Simulation summary

PET-OMat-S+D3(BJ) (machine-learned potential) gives a two-dimensional crystal of SrCdAsI (R-3m, rhombohedral) (1L) a formation energy of -1.1 eV/atom.
SG4 predicts that substitutional Cu on the Mg site (Cu_Mg) in ordered CaMg0.5Zn1.5 (P63/mmc, hexagonal) (substituted fraction x = 1/6) has a density of states within about 0.4 eV of the Fermi level of 0.538 states/eV per atom.
HSE06 gives the (110) surface of Pd5CuIn4 (P4/mmm, tetragonal) (t_film = 6.8 Å) (remark: doubtful: it includes the strain energy of another functional's geometry) a surface energy of 0.9 J/m2.
r2SCAN gives the (10-10) surface of IrRhPd (P-3m1, trigonal) (t_film = 4.7 Å) a work function of 5.2 eV.
PBEsol gives a neutral Au-site vacancy (V_Au) in La3Rh7Au2 (C2/m, monoclinic) (36-atom simulation cell, with respect to the elemental phases) a formation energy of 1.6 eV.
SG4 gives K substituting for Rb in CsRbOsO4 (I-4) (1 in 4) a substitution energy of 0.0 eV.
MACE-MPA-0 (machine-learned potential) gives the (11-20) surface of HgZn4Se2Te3 (R3m) (8.5 Å film) a surface energy of 0.1 J/m2.
r2SCAN predicts that Ba2SnBi2 (P4/mbm, tetragonal) (remark: doubtful) has a density of states within about 0.2 eV of the Fermi level of 0.454 states/eV per atom.
LDA predicts that LaCu3S3 (R-3, rhombohedral) has a calculated widest gap near the Fermi level of 1.308 eV and a calculated gap between filled and empty levels of 1.308 eV.
EAM (force field) predicts that Ag2Cu2Pd (Amm2, orthorhombic) has a bulk modulus of 128 GPa.
rev-vdW-DF2 predicts that ordered BiSbSTe1.5Se0.5 (Cm, monoclinic) has a hole mass (harmonic mean over directions) of 0.301 m_e and an energy of mixing from BiSbSTe2 and BiSbSSe2 in the Cm structure of 12.31 meV/atom.
MS-PBEl gives neutral Pd on the Cu site (Pd_Cu) in Hf4PdCu (P4/mmm, tetragonal) (54-atom supercell) a density of states within about 0.4 eV of the Fermi level of 0.646 states/eV per atom.
OFR2 gives a neutral Ge vacancy in V7Ge (I4/mmm) (32-atom cell) a density of states within about 0.4 eV of the Fermi level of 1.293 states/eV per atom.
r2SCAN predicts that a neutral Ru-site vacancy (V_Ru) in TaRuCoGa (F-43m, cubic) (32-atom supercell) has a density of states within about 0.4 eV of the Fermi level of 0.380 states/eV per atom, a spin polarisation near the Fermi level of 76.13 %, a net spin moment of the cell of 6.004 μB and a largest spin moment on one atom of 1.138 μB.
HSE06+D3(BJ) gives the (11-20) surface of GaAlNP (P3m1, trigonal) (t_film = 7.0 Å) a calculated band gap of 2.0 eV.
TASK predicts that In substituting for Ge in Sr3GeO5 (I4/mcm) (1 in 4) has a net spin moment of the cell of 1 μB and a largest spin moment on one atom of 0.203 μB.
PBEsol+D3(BJ) predicts that beryllium telluride (BeTe) (R-3m, rhombohedral) has a calculated widest gap near the Fermi level of 2.521 eV and a calculated gap between filled and empty levels of 2.521 eV. Experiment gives BeTe (zincblende, F-43m) a band gap of 2.7 eV.
HSE12s gives substitutional Ta on the Ti site (Ta_Ti) in Ti2W (P-3m1, trigonal) (substituted fraction x = 1/36) (remark: doubtful: the cells may differ in a second way, such as a distortion that only some of them made, so their differences needn't come from the stated change) a density of states within about 0.4 eV of the Fermi level of 1.076 states/eV per atom.
HSE06 gives the (100) surface of Rh4Zn3Sb (I4/mmm, tetragonal) (t_film = 10.8 Å) a work function of 4.7 eV.
r2SCAN gives a (101) surface slab of HfPt2 (~13 Å thick ({301} of the parent tetragonal lattice), outermost Pt replaced by Cu) a work function of 4.3 eV.
r2SCAN+D3(BJ)+SOC predicts that the (100) surface of BaZn2Al5 (Immm) (10.6 Å film) (remark: doubtful: it includes the strain energy of another functional's geometry) has a surface energy of 0.9 J/m2.
PET-OMat-S (machine-learned potential) predicts that Co4CuGa5 (P4/mmm) has a formation energy of -0.2 eV/atom.
rev-vdW-DF2 predicts that Pt3TeSe3S2 (Cm) has a density of states within about 0.4 eV of the Fermi level of 0.266 states/eV per atom and an energy of mixing from Pt3TeS5 and Pt3TeSe5 in the Cm structure of 10.70 meV/atom.
GW (G0W0 from r2SCAN) gives substitutional P on the O site (P_O) (site 2 of 2) in Sr5CaO6 (C2/m, monoclinic) (substituted fraction x = 1/24) (remark: doubtful) a calculated widest gap near the Fermi level of 2.002 eV.
PBEsol gives Ir4Rh5 (I4/mmm, tetragonal) a calculated band gap of 0.0 eV.
SevenNet-l3i5 (machine-learned potential) predicts that neutral O at an interstitial site (O_i) in ordered PbS0.75Se0.25 (Cmmm, orthorhombic) (32-atom simulation cell, with respect to the elemental phases) has a formation energy of -0.3 eV.
PET-OMat-S+D3(BJ) (machine-learned potential) gives a neutral S-site vacancy (V_S) (site 3 of 5) in ordered Hf0.2Ti0.8S2 (P-3m1, trigonal) (45-atom simulation cell, with respect to the elemental phases) a formation energy of 2.2 eV.
r2SCAN+rVV10 gives I substituting for Br in HPbSeBr (C2/m) (1 in 6) a substitution energy of 0.4 eV.
PBEsol predicts that the (11-20) surface of CoAuIn (P3m1, trigonal) (t_film = 4.4 Å) has a surface energy of 0.8 J/m2.
RPA@PBEsol predicts that NbRuSi (P-62m, hexagonal) (remark: doubtful: it includes the strain energy of another functional's geometry) has a formation energy of -0.7 eV/atom.
PBEsol gives ordered Mg0.75Zn0.25CN2 (R-3m, rhombohedral) a mean electronic relative permittivity of 3.798, a long-wavelength refractive index (mean over directions) of 1.949 and a birefringence (extraordinary less ordinary index) of 0.628.
HSE06 gives MnCu3Al6 (P3m1, trigonal) a density of states within about 0.2 eV of the Fermi level of 0.213 states/eV per atom, a spin polarisation near the Fermi level of -16.99 % and a largest spin moment on one atom of 3.175 μB.